First-principles data

Crystal  Space group  System  Theory  Remark  Result  measured
Ga  Cmcm  -  r2SCAN  -  volume 18.1 Å³/atom  volume = 18.68 Å³/atom (257 K, diffraction)
trigonal Rb2O  P-3m1, No. 164  -  r²SCAN+rVV10  -  volume 25.9 Å³/atom  Rb2O (Fm-3m): volume = 25.52 Å³/atom (diffraction)
orthorhombic KLuHgTe3  Cmcm, No. 63  -  HSE06  -  calculated least direct gap 1.60 eV  -
VRuBe2  I4/mmm  no spin  r2SCAN  -  energy of formation -0.15 eV/atom  -
tetragonal BaPdHgPb2  P4/nmm, No. 129  -  r2SCAN  -  energy of formation -0.53 eV/atom  -
trigonal Hg2O  P3_121, No. 152  -  r²SCAN+rVV10  -  volume 18.7 Å³/atom  -
TaSCl  R3m  -  r²SCAN+rVV10  -  density 7.18 g/cm³; cohesive energy 5.62 eV/atom  -
RbBiF4  P4/mmm  -  HSE06  -  calculated band gap 4.88 eV  -
Sc2Pt3Ge  P63/mmc  -  r2SCAN  -  energy of formation -1.08 eV/atom  -
orthorhombic Lu2In  Pnma, No. 62  -  r2SCAN  -  volume 26.3 Å³/atom  -
triclinic Rb2Mn3S4  P1, No. 1  transition: Curie  r²SCAN+U linear response  -  Curie-Weiss temperature by linear response -1317 K  -
Tl3SnCl5  C2/m  -  r²SCAN+rVV10  -  volume 28.6 Å³/atom  -
monoclinic Cs2CdI4  P2_1/m, No. 11  -  PBE  -  volume 54.2 Å³/atom  volume = 48.51 Å³/atom (diffraction)
tetragonal Rh2Be3  I4/mmm, No. 139  -  r2SCAN  -  volume 10.1 Å³/atom  -
monoclinic Ba4Fe2O7  C2/m, No. 12  -  r²SCAN+U  -  net moment 0.00 μB/atom  -
rock-salt AgBr  Fm-3m  -  DD-RSH-CAM with spin-orbit coupling  -  calculated band gap 2.90 eV  band gap = 2.7 eV (indirect)
orthorhombic VF2  P2_12_12, No. 18  -  a study of an altermagnet's splitting in HSE06 (with r²SCAN+U's k-mesh correction)  -  mean altermagnetic splitting in HSE06 0.008 eV  -
monoclinic Cu5ScS4  P2/m, No. 10  -  r2SCAN  -  volume 16.0 Å³/atom  -
orthorhombic La2NbSiN5  Ima2, No. 46  -  G₀W₀@r²SCAN  -  calculated excess of the least direct gap over the band gap by G0W0, before the exciton 0.10 eV  -
tetragonal NdMnGeH  P4/nmm, No. 129  -  r2SCAN  4f moments left out  net moment 0.00 μB/atom  -
tetragonal BaLa2S4  I-42d, No. 122  -  r2SCAN  -  density 5.01 g/cm³; cohesive energy 5.58 eV/atom  BaLa2S4 (Th3P4 type, I-43d): density = 5.09 g/cm³ (X-ray density)
trigonal BiIrBr  P-3m1, No. 164  -  r²SCAN+D4  -  density 10.03 g/cm³; energy above competing phases 412 meV/atom  -
tetragonal NaLaCr2O8  I-4, No. 82  -  r2SCAN  -  energy of formation -2.39 eV/atom  -
tetragonal Y4MgNi2Bi  I4/mcm, No. 140  -  r2SCAN  -  net moment 0.14 μB/atom  -